Computed values

We ran rVV10 on C₂₂H₄F₈O₂ (P1̄) (at 2 GPa) and found that its frequency of the lowest Γ-point optical mode (negative values denote imaginary frequencies) is 46.20 cm⁻¹.
We ran DFT (r2SCAN) on intermetallic Ru₂CoPt₄Cu (P4/mmm) (remark: doubtful) and found that its frequency of the lowest Γ-point optical mode (negative values denote imaginary frequencies) is 77.67 cm⁻¹.
When CoAu2Pd (P4/mmm) is calculated with DFT (PBEsol), the frequency of the lowest Γ-point optical mode (negative values denote imaginary frequencies) is 79.40 cm⁻¹.
When HgIn2S4 (I-4) is calculated with PBEsol+D3, the frequency of the lowest Γ-point optical mode (negative values denote imaginary frequencies) is 59.13 cm⁻¹.
When mercury(I) fluoride (HgF) (I4/mmm) (at 1 GPa) is calculated with optPBE-vdW, the frequency of the lowest Γ-point optical mode (negative values denote imaginary frequencies) is 42.05 cm⁻¹.
We ran MACE-MPA-0 (machine-learned potential) on Pt₄Cu₂Se₃S₃ (P3m1) and found that its frequency of the lowest Γ-point optical mode (negative values denote imaginary frequencies) is 52.93 cm⁻¹.
We ran MACE-MPA-0 (machine-learned potential) on barium bismuth gallium oxide (BaBi₂Ga₂O₇) (R32) and found that its frequency of the lowest Γ-point optical mode (negative values denote imaginary frequencies) is -94.49 cm⁻¹.
We ran MACE-MPA-0 (machine-learned potential) on gold tin arsenide (Au₅SnAs₂) (Immm) (remark: doubtful: it relaxed to a cell whose proportions differ from the given one's by over 8%) and found that its frequency of the lowest Γ-point optical mode (negative values denote imaginary frequencies) is 21.32 cm⁻¹.
We ran DFT (PBEsol) on intermetallic NiAg (Pmma) and found that its frequency of the lowest Γ-point optical mode (negative values denote imaginary frequencies) is 82.31 cm⁻¹, its optical reflectance for 589 nm light is 54.89 %, its real refractive index (589 nm) is 2.506, its optical extinction coefficient at a wavelength of 589 nm is 3.151, its real refractive index (193 nm) is 1.125 and its optical extinction coefficient at a wavelength of 193 nm is 1.309.
We ran DFT (PBEsol) on intermetallic Ta₃V₄ (I4/mmm) and found that its frequency of the lowest Γ-point optical mode (negative values denote imaginary frequencies) is 43.77 cm⁻¹.
When AlGaN2 (P3m1) (+2.4% uniaxial strain along [0001], other dimensions held) is calculated with DFT (PBEsol), the frequency of the lowest Γ-point optical mode (negative values denote imaginary frequencies) is 180.6 cm⁻¹, the direction-averaged optical dielectric constant is 5.227, the n∞ (orientational average) is 2.286 and the ne − no is 0.058. Experimentally, Al0.5Ga0.5N (alloy, P63mc) has an electronic permittivity of 4.4 (film, in the basal plane, infrared ellipsometry).
When sodium mercury telluride (NaHgTe) (C2/m) is calculated with DFT (PBEsol), the frequency of the lowest Γ-point optical mode (negative values denote imaginary frequencies) is 29.74 cm⁻¹.
When Hg₃Zn₂CdS₃Se₃ (Cm) is calculated with MACE-MPA-0 (machine-learned potential), the frequency of the lowest Γ-point optical mode (negative values denote imaginary frequencies) is 19.31 cm⁻¹.
When Sr2ScNbO6 (Fm-3m) is calculated with DFT (PBEsol), the frequency of the lowest Γ-point optical mode (negative values denote imaginary frequencies) is -158.7 cm⁻¹.
When Hg2BeSTe2 (I-4m2) is calculated with PET-MAD-S 1.6 (machine-learned potential), the frequency of the lowest Γ-point optical mode (negative values denote imaginary frequencies) is 28.79 cm⁻¹.
When C₃H₅AuClN (P2₁/m) (at 0.5 GPa) is calculated with rVV10, the frequency of the lowest Γ-point optical mode (negative values denote imaginary frequencies) is 33.68 cm⁻¹.
When intermetallic ScPdGa (P6₃/mmc) is calculated with DFT (PBEsol), the frequency of the lowest Γ-point optical mode (negative values denote imaginary frequencies) is 68.73 cm⁻¹.
We ran DFT (PBEsol) on cerium zirconium oxide (Ce₂ZrO₆) (P3̄m1) and found that its frequency of the lowest Γ-point optical mode (negative values denote imaginary frequencies) is 76.74 cm⁻¹, its direction-averaged optical dielectric constant is 7.278 and its n∞ (orientational average) is 2.698.
When Ca₃GeO₅ (I4/mcm) is calculated with DFT (PBEsol), the frequency of the lowest Γ-point optical mode (negative values denote imaginary frequencies) is -146.3 cm⁻¹.
When Ti₃Ru₃GeSi₂ (P6̄2m) is calculated with DFT (PBEsol), the frequency of the lowest Γ-point optical mode (negative values denote imaginary frequencies) is 70.61 cm⁻¹.
When tantalum phosphide (Ta₂P) (I4/mcm) is calculated with PET-MAD-S 1.6 (machine-learned potential), the frequency of the lowest Γ-point optical mode (negative values denote imaginary frequencies) is 101.4 cm⁻¹.
When intermetallic ZrIn₆ (Fm3̄m) is calculated with DFT (LDA), the frequency of the lowest Γ-point optical mode (negative values denote imaginary frequencies) is 17.03 cm⁻¹.
When CaZnAs (C2/m) is calculated with DFT (PBEsol), the frequency of the lowest Γ-point optical mode (negative values denote imaginary frequencies) is 103.6 cm⁻¹.
We ran PET-OMAD-S (machine-learned potential) on intermetallic BaZn₂Bi₂ (P3̄m1) and found that its frequency of the lowest Γ-point optical mode (negative values denote imaginary frequencies) is 26.84 cm⁻¹.